Simulation summary

- HfZrMo2Si2 (I4mm, #107): r²SCAN cell volume per atom 17.0 Å³/atom
- CsRb5Au2C8N8 (P1): HISS+SOC (remark: doubtful: the cell isn't fully relaxed) cell volume per atom 23.4 Å³/atom
- PbCdO2 (Pnma, #62), at 8 GPa: vdW-DF3-opt2 cell volume per atom 14.9 Å³/atom
- beta-GaSe (P63/mmc), +0.75% uniaxial strain along [1-100]: r²SCAN+D3(BJ) cell volume per atom 24.7 Å³/atom; vs experiment: unstrained GaSe (P63/mmc): volume 24.13 Å³/atom (diffraction)
- Al2CO (P-4m2), +2% biaxial strain in the (001) plane: TM cell volume per atom 11.1 Å³/atom
- La6Zn4AlGa (I4/mmm, #139): r²SCAN cell volume per atom 26.7 Å³/atom
- Sc2InAl2N5 (R3m, #160): GGA-PBEsol cell volume per atom 10.3 Å³/atom
- stannite-type Cu2ZnSiSe4: PET-OMat-S (machine-learned potential) cell volume per atom 21.8 Å³/atom
- HfCo2B2 (I4/mmm, #139): HSE06 cell volume per atom 10.0 Å³/atom
- TaW2N3 (R32): optB88-vdW cell volume per atom 10.5 Å³/atom
- Na2TlPSe4 (I-42m): HSE06 cell volume per atom 28.9 Å³/atom
- 1T-MoTe2 (P-3m1, #164): r²SCAN+rVV10 cell volume per atom 26.0 Å³/atom; vs experiment: MoTe2 (P63/mmc): volume 24.96 Å³/atom (diffraction)
- Pd3Ag2AuO6 (P2/m, #10): GGA-PBEsol cell volume per atom 13.5 Å³/atom
- TaPt2 (Cmcm, #63), uniaxial strain ∥ [100]: -1.5%: MACE-MPA-0 (machine-learned potential) cell volume per atom 16.2 Å³/atom; vs experiment: unstrained TaPt2 (Cmcm): volume 15.90 Å³/atom (diffraction)
- MoPtAl2 (P4/mmm, #123): GGA-PBEsol cell volume per atom 14.4 Å³/atom
- Sc4Al3N7 (R-3m, #166): r²SCAN cell volume per atom 10.0 Å³/atom
- ZnAt2 (I-42d, #122): PET-MAD-S 1.6 (machine-learned potential) cell volume per atom 39.6 Å³/atom
- InB2N3 (P3m1): HSE06 cell volume per atom 8.7 Å³/atom
- RbCs4F5 (C2/m): r²SCAN cell volume per atom 26.2 Å³/atom
- MoSiSb (P4/nmm, #129): PET-MAD-S 1.6 (machine-learned potential) cell volume per atom 17.3 Å³/atom
- LaHgHfAs3 (P21/m, #11): HISS cell volume per atom 23.4 Å³/atom
- NiPt5Fe2 (I4/mmm, #139), under biaxial strain of -2.4% in the (001) plane: r²SCAN cell volume per atom 13.9 Å³/atom
- B4PBiSb2 (R3m): r²SCAN cell volume per atom 17.1 Å³/atom
- CrCoGe (P63/mmc): PET-OMat-S (machine-learned potential) cell volume per atom 12.2 Å³/atom; vs experiment: volume 12.43 Å³/atom (300 K, diffraction)